Computed values

Crystal; Space group; System; Method; Remark; Result; measured
M'-yttrium tantalate; P2/c; -; GGA-PBE; -; calculated VBM–CBM gap 4.09 eV; optical gap 5.1 eV (at an unstated temperature, from absorption and luminescence, on a powder)
AgAl3 intermetallic; I4/mmm; -; GGA-PBEsol; -; "ρ_calc 4.767 g/cm³; average nearest-neighbor distance 2.854 Å; lattice parameter a 4.038 Å; unit-cell edge length c 8.067 Å; Ag-site bond length averaged over the 12 nearest neighbours 2.854 Å"; -
orthorhombic ditungsten carbide; -; -; GGA-PBEsol; -; volume per atom 12.3 A^3/atom; -
scandium indium nitride (Sc2InN3); P-3m1; +2% biaxial strain in the (10-10) plane, other dimensions held; r²SCAN; doubtful; me* 0.57 m_e; -
Fe2CoAl intermetallic; P4/mmm; -; r²SCAN; -; "DOS near EF (about ±0.2 eV) 0.813 states/eV per atom; avg. Fermi velocity vF 2.897 10⁵ m/s; spin polarization around the Fermi energy -64.12 %; highest spin moment of any atom 2.441 Bohr magnetons"; -
ZnSnN2 (zinc tin nitride); P3m1; -; MACE-MPA-0 (machine-learned potential); -; volume per atom 14.0 A^3/atom; -
ZrCl4 (zirconium tetrachloride); P2/c; -; HSE06@PBE; -; calculated VBM–CBM gap 5.17 eV; -
CdSn3O4; Pmm2; at 3 GPa; PBE+D3(BJ); doubtful; DOS near EF (about ±0.2 eV) 0.110 states/eV per atom; -
MnCrO4 (manganese chromate); -; two-dimensional crystal; WC; -; "DOS near EF (about ±0.2 eV) 0.414 states/eV per atom; spin polarization around the Fermi energy 100 %"; -
NiRuGeSi; Pm; -1% biaxial strain in the (001) plane; GGA-PBEsol; doubtful; DOS near EF (about ±0.2 eV) 0.282 states/eV per atom; -
lead mercury selenide (Pb2HgSe3); P-3m1; -; PET-MAD-S 1.6 (machine-learned potential); doubtful: the cell is unstable against strain in DFT; "second-order elastic constant C11 56.25 GPa; second-order elastic constant C12 62.05 GPa; second-order elastic constant C13 41.22 GPa; second-order elastic constant C33 73.59 GPa; second-order elastic constant C44 -7.78 GPa"; -
Sc3GaN4; R-3m; on the lattice of Sc3InN4; LAK; -; calculated VBM–CBM gap 1.20 eV; -